Ba3Al3P5 (R-3c): theory against experiment

Density. Calculations give 3.62 g/cm³ with r2SCAN+rVV10. Experiment gives 3.624 g/cm³ (rhombohedral, 200 K, X-ray density).

Volume. Calculations give 27.04 Å³/atom with r2SCAN+rVV10. In the lab it is 26.99 Å³/atom (200 K, diffraction).